First-principles data

When the (001) face of LaMnSi<sub>2</sub> (No. 63) (4.0 Å film) is calculated with r2SCAN (remark: doubtful: it includes the strain energy of another functional's geometry), the specific surface energy is 1.2 J m-2.
When a sheet of BiSbSe<sub>2</sub>Te (No. 160) (1 layer) is calculated with r2SCAN+D3(BJ), the valence band maximum below the vacuum level is 5.8 eV.
When the (100) face of SnSi (No. 51) (8.6 Å film, hydrogen-capped) is calculated with PW91, the average DOS within approximately ±0.2 eV of the Fermi level is 0.044 states/eV per atom.
We ran vdW-DF2 on a sheet of r-BN (No. 160) (1 layer) and found that its computed lowest direct bandgap is 4.698 eV. In experiments on BN (hexagonal layered, P63/mmc), the smallest direct gap is 6.36 eV (film, 300 K, photocurrent excitation spectroscopy).
We ran PBEsol on the (11-20) face of CoAuSi<sub>4</sub> (No. 166) (5.9 Å film) and found that its work function Φ is 4.8 eV.
We ran PBE on the (10-10) face of ZnNiTe<sub>2</sub> (No. 164) (3.7 Å film) (remark: doubtful: it includes the strain energy of another functional's geometry) and found that its specific surface energy is 0.2 J m-2.
We ran PET-OMAD-S (machine-learned potential) on the (11-20) face of Mg<sub>2</sub>SSe (No. 156) (8.3 Å film) and found that its specific surface energy is 0.5 J m-2.
When Si<sub>4</sub>Ge<sub>3</sub>C (No. 215) is calculated with r2SCAN, the cell volume per atom is 18 Å³/atom.
We ran HSE06 on the (010) face of TiSiN<sub>2</sub>O (No. 9) (8.7 Å film) and found that its computed lowest direct bandgap is 2.971 eV.
When the (100) face of SnSi<sub>3</sub> (No. 31) (8.1 Å film, hydrogen-capped) is calculated with r2SCAN, the surface energy referenced to the bulk and molecular H<sub>2</sub> is 0.167 J m-2.
We ran vdW-DF-cx on Hf2ZrS4Se2 (C2/m) and found that its computed energy gap is 0.7 eV.
We ran revPBE on a Si atom occupying a P lattice site in SrCuP (No. 194) (1 in 8) and found that its average DOS within approximately ±0.4 eV of the Fermi level is 0.161 states/eV per atom.
We ran HSE06@PBE on a sheet of AuAlSe<sub>2</sub> (No. 31) (2 layers) and found that its computed energy gap is 1.2 eV.
We ran mBJ on Zn<sub>2</sub>SSe (No. 156) and found that its computed width of the largest electronic gap close to E<sub>F</sub> is 2.941 eV and its computed gap between the highest occupied and lowest unoccupied levels is 2.941 eV.
When a sheet of Ta2Sn4S10TeSe is calculated with PBEsol, the average DOS within approximately ±0.4 eV of the Fermi level is 0.219 states/eV per atom and the mixing energy relative to isostructural TaSn<sub>2</sub>S<sub>5</sub>Se and TaSn<sub>2</sub>S<sub>5</sub>Te sheets is 0.384 meV per atom.
We ran LDA on zinc-blende GeC (F-43m) and found that its cell volume per atom is 12 Å³/atom.